SOGGA predicts that rhombohedral PtPd₃ in R-3m has an atomic volume of 14.5 Å^3/atom.
MACE-MPA-0 (machine-learned potential) gives orthorhombic Ba₂Bi₃ in Immm (+2% biaxial strain in the (001) plane) an atomic volume of 40.9 Å^3/atom. In experiments on unstrained Ba2Bi3 (Immm), the volume is 38.43 Å³/atom (293 K, diffraction).